AgBr (space group F-43m) by r2SCAN+rVV10 -> cell volume per atom 30 Å^3/atom; vs experimental value: AgBr (Fm-3m): volume = 24.04 Å³/atom (diffraction)
LiB3O5 (space group Amm2) by r2SCANh -> E_form -2.4 eV atom⁻¹; vs experimental value: LiB3O5 (orthorhombic, Pna21): formation enthalpy = -2335.9 kJ/mol (298 K)
Sm3Ru (space group Pnma) by GGA-PBE -> mass per unit volume 8.08 g cm⁻³, energy relative to competing phases -4 meV per atom, density of states at the Fermi level 0.88 per eV per atom
LaMnGe3 (space group Pm-3m) by GGA-PBE -> maximum local magnetic moment 2.02 Bohr magnetons, saturation magnetization 0.26 T, absolute spin polarisation at the Fermi level 25 %, min(E_non-FM) − E_FM 41 meV per magnetic atom
RbPtBi (space group P213) by r²SCAN -> mass per unit volume 8.08 g cm⁻³, E_coh 3.28 eV atom⁻¹, density of states at the Fermi level 0.22 per eV per atom
Ba2PbTeO6 (space group R-3) by r²SCAN -> mass per unit volume 7.21 g cm⁻³, energy relative to competing phases -23 meV per atom, E_coh 4.73 eV atom⁻¹
Rb2TiTeS2 (space group C2/m) by HSEsol -> calculated smallest valence-to-conduction band separation at the same k-point 1.72 eV, mass per unit volume 3.32 g cm⁻³, energy relative to competing phases 67 meV per atom
CaV2O5 (space group Pmmn) by r2SCAN+rVV10 -> cell volume per atom 12 Å^3/atom
EuYON (space group P4/mmm) by r²SCAN -> elastic shear modulus 91 GPa, Young's modulus E 222 GPa
BaCoIO6 (space group C2/m) by r2SCAN+U -> calculated VBM–CBM gap 1.1 eV
BiZn2O2(PO4) (space group Pnma) by DD-r2SCANH with spin-orbit coupling -> calculated VBM–CBM gap 5.4 eV
BaEr2CoO5 (space group Immm) by r2SCAN+U -> E_form -3.2 eV atom⁻¹
Sn2ClF7 (space group P4mm) by r2SCAN+rVV10 -> cell volume per atom 16 Å^3/atom
Ta2WCo2B4 (space group C2/m) by GGA-PBE -> mass per unit volume 12.74 g cm⁻³, energy relative to competing phases 47 meV per atom, E_coh 7.21 eV atom⁻¹, density of states at the Fermi level 0.50 per eV per atom
Cs3As (space group I4/mcm) by r2SCAN+rVV10 -> mass per unit volume 4.45 g cm⁻³, energy relative to competing phases 161 meV per atom, E_coh 1.65 eV atom⁻¹, density of states at the Fermi level 0.81 per eV per atom
PdPtAl (space group Pnma) by r²SCAN -> mass per unit volume 12.58 g cm⁻³, energy relative to competing phases -29 meV per atom, E_coh 5.36 eV atom⁻¹, density of states at the Fermi level 0.43 per eV per atom
NdN (space group P63mc) by GGA-PBE (remark: 4f moments left out) -> magnetic moment 0.0 μB per atom; vs experimental value: NdN (NaCl type, Fm-3m): saturation moment per atom = 1.55 μB (0 K)
LiTiO(AsO4) (space group Aem2) by r²SCAN -> E_form -2.3 eV atom⁻¹
RuBr2F2 (space group Cmmm) by r2SCAN+rVV10 -> mass per unit volume 5.10 g cm⁻³, energy relative to competing phases -58 meV per atom, E_coh 3.49 eV atom⁻¹
NaAlSi3O8 (space group P-4) by DD-r2SCANH -> calculated VBM–CBM gap 9.9 eV
Nb2WAu2 (space group I4/mmm) by r²SCAN -> bulk modulus K 213 GPa
KSbS2 (space group Pc) by HSE06+D3 -> calculated smallest valence-to-conduction band separation at the same k-point 2.17 eV, mass per unit volume 3.57 g cm⁻³, energy relative to competing phases 58 meV per atom; vs experimental value: KSbS2 (C2/c): band gap = 1.67 eV (polycrystal, 300 K, database entry flagged as not calculated); KSbS2 (monoclinic, C2/c): density = 3.26 g/cm³ (X-ray density)
zircon-type TaBO4 by r²SCAN -> phonon frequency with the largest IR intensity 829 1/cm, integrated intensity of the strongest infrared band 3196 km/mol per formula unit, total integrated infrared absorption intensity per unit volume 150.48 km/mol per Å³, ω_max(Γ) without LO-TO splitting 1003 1/cm
MnPuF6 (space group Cmcm) by r2SCAN+U (remark: the magnetic order is undecided) -> maximum local magnetic moment 4.18 Bohr magnetons, saturation magnetization 0.63 T, min(E_non-FM) − E_FM 1 meV per magnetic atom
LiNi2O4 (space group Imma) by r²SCAN -> mass per unit volume 4.85 g cm⁻³, energy relative to competing phases -44 meV per atom, E_coh 4.52 eV atom⁻¹
LiIr2Sn (space group Fm-3m) by r²SCAN -> bulk modulus K 196 GPa
Mg2Mn2AsBr5 (space group P-3m1) by r2SCAN+U+rVV10 -> cell volume per atom 25 Å^3/atom
SrCa5Sn3 (space group Imm2) by HSE -> calculated smallest valence-to-conduction band separation at the same k-point 1.08 eV
α-Li2O by GGA-PBEsol -> cell volume per atom 8 Å^3/atom; vs experimental value: volume = 8.23 Å³/atom (diffraction)
Ti3IrC2 (space group P63/mmc) by r²SCAN -> mass per unit volume 8.39 g cm⁻³, energy relative to competing phases 71 meV per atom, E_coh 6.97 eV atom⁻¹, density of states at the Fermi level 0.37 per eV per atom
P4S16 (space group P-1) by r2SCAN+D4 -> magnetic moment 0.0 μB per atom
CdZn3Te4 (space group P-4m2) by r²SCAN -> magnetic moment 0.0 μB per atom